| Crystal | Symmetry | Method | Cell volume per atom [Å3/atom] | expt. |
|---|---|---|---|---|
| rock-salt LaN | Fm-3m | r²SCANh | 18.6 | volume = 18.50 Å³/atom (diffraction) |